Simulation summary

compound; space group; system; functional; remark; result; measured
Na5GaGe2; P21/m; neutral gallium-on-sodium antisite defect (12-fold site), 32-atom cell, from the pure elements; GGA-PBEsol; -; energy of formation 0.72 eV; -
Rh2O3(II)-type Fe2O3; Pbcn; Mn substituting for Fe, 1 in 16; r²SCAN; -; "total magnetic moment per cell 77 μ_B; largest local spin magnetic moment μ_spin 4.052 μ_B"; -
HgGa2Se2; -; slab cut parallel to the (010) plane, about 9 Å thick ({11-20} on the underlying hexagonal axes), with S for the outermost Se; sX-LDA; -; theoretical direct band gap 1.084 eV; -
ZnAg; Fd-3m; -; SevenNet-0 (machine-learned potential); -; "G_VRH 11.75 GPa; E_VRH 33.67 GPa; elastic stiffness c11 97.03 GPa; elastic stiffness c12 77.44 GPa; elastic stiffness c44 13.26 GPa; Poisson's ratio (Voigt–Reuss–Hill average) 0.433"; -
TlHgCl3(010) slab; Pnma; 6.4 Å film; HSE; -; ionisation energy 7.44 eV; -
TiPd; P4/mmm; -; r²SCAN+rVV10; -; "DOS near EF (about ±0.2 eV) 1.091 states/eV per atom; avg. Fermi velocity vF 3.926 10⁵ m/s"; -
AuCu3-type UPb3; Pm-3m; neutral lead-on-uranium antisite defect, 32-atom cell; GGA-PBEsol; not the ground state; "DOS near EF (about ±0.4 eV) 1.863 states/eV per atom; spin polarization near EF 61.96 %; total magnetic moment per cell 17.87 μ_B; largest local spin magnetic moment μ_spin 2.408 μ_B"; -
cotunnite (PbCl2); Pnma; gallium substitutional on lead, 1 in 8; DD-r²SCANH; -; "theoretical occupied-unoccupied gap 2.671 eV; total magnetic moment per cell 1 μ_B; largest local spin magnetic moment μ_spin 0.438 μ_B"; -
Fe5Pd; P2/m; -; HSE; -; magnetic moment per atom 2.56 μ_B/atom; -
LiH2N; C2/c; 2D slab, 2 layers; optB88-vdW; -; theoretical direct band gap 2.882 eV; -
V2MoPd; P4/mmm; -; HSE12s+SOC; -; theoretical band-gap energy 0.00 eV; -
Y2Cu4AlGe3; P-4m2; -; GGA-PBEsol; -; DOS near EF (about ±0.4 eV) 0.326 states/eV per atom; -
LaYCu2O4; P-3m1; (11-20) surface, 9.2 Å film; HISS+SOC; -; ionisation energy 4.97 eV; -
Au2Cu; P-62m; (10-10) surface, 6.5 Å film; vdW-DF3-opt1; -; work function 5.30 eV; -
CaFeSn3(100) slab; I4mm; 9.4 Å film; r²SCAN; doubtful: the cells may differ in a second way, such as a distortion that only some of them made, so their differences needn't come from the stated change; work function 3.99 eV; -
Pd3Zn2O8; C2/m; neutral Pd interstitial, 26-atom cell, from the pure elements; AM05; doubtful: it includes the strain energy of another functional's geometry; energy of formation 2.29 eV; -
Ge3STe2; P1; neutral tellurium vacancy (site 2 of 4), 48-atom cell, from the pure elements; DFT-LDA; doubtful: it includes the strain energy of another functional's geometry; energy of formation 1.54 eV; -
Cr4ZnC2P(11-20) slab; P-6m2; 5.7 Å film; PBEsol+DMFT; -; "largest local d moment surviving at long times in the paramagnet 2.840 μ_B; maximum short-time (τ = 0) d-shell moment 3.220 μ_B"; -
MnIr3; P63/mmc; -; r²SCAN; not the ground state; "elastic stiffness c13 172.7 GPa; elastic stiffness c33 476.0 GPa; elastic stiffness c44 94.82 GPa; largest local spin magnetic moment μ_spin 3.373 μ_B; Poisson's ratio (Voigt–Reuss–Hill average) 0.292; longitudinal acoustic velocity (polycrystalline average) 4.696 km s⁻¹"; -
Sr2CrNbO6; C2/m; neutral oxygen vacancy (5-fold site), 30-atom cell, from the pure elements; GGA-PBEsol; not the ground state; energy of formation 5.50 eV; -
Ta8Ni(110) slab; I4/mmm; 6.7 Å film; optB88-vdW; -; work function 4.53 eV; -
InP; P42/mnm; -; PET-OMat-S (machine-learned potential); -; mean atomic volume 27.9 Å^3/atom; InP (F-43m): volume 25.03 Å³/atom (diffraction)
Sc4RuCo3; P4/mmm; Ta substituting for Sc (next to 8 Co), 1 in 16; r²SCAN; -; "DOS near EF (about ±0.4 eV) 0.520 states/eV per atom; spin polarization near EF -2.42 %; largest local spin magnetic moment μ_spin 1.079 μ_B"; -
TiMo2Si2C5; R3m; -; GGA-PBEsol; -; DOS near EF (about ±0.4 eV) 0.379 states/eV per atom; -
CsC; Pnma; boron substitutional on carbon (6-fold site), 1 in 16; r²SCAN; -; "total magnetic moment per cell 1 μ_B; largest local spin magnetic moment μ_spin 0.172 μ_B"; -
MgHfNiZn; F-43m; In substituting for Mg, 1 in 8; BEEF-vdW; -; DOS near EF (about ±0.4 eV) 0.510 states/eV per atom; -
h-LiMnBO3; -; neutral oxygen vacancy (site 3 of 3), 36-atom cell; HSE; not the ground state; "average nearest-neighbor outward relaxation at the defect site -0.140 Å; largest host-atom relaxation distance 0.288 Å"; -
RuRhZnSn(110) slab; F-43m; 6.5 Å film; HSE; -; theoretical band-gap energy 0.00 eV; -
Sn2Pb3Se5S; C2/m; -; optB88-vdW; doubtful: it includes the strain energy of another functional's geometry; enthalpy of mixing ΔH_mix from the C2/m end members Sn5Se5S and Pb5Se5S -26.04 meV per atom; -
Na2BiInSe4; P2/m; -; TM; doubtful: it includes the strain energy of another functional's geometry; ΔEf -0.81 eV/atom; -
HfTaSi(001) slab; I4/mmm; 14.5 Å film; HSE; -; theoretical band-gap energy 0.00 eV; -
Ti3Nb2Ru6Al; Pmm2; neutral titanium vacancy (next to 1 Al, 1 Nb, 8 Ru and 4 Ti), 24-atom cell; vdW-DF2; doubtful: the average over energy may be far from the value at the Fermi level itself, and can even change the other way; DOS near EF (about ±0.4 eV) 0.389 states/eV per atom; -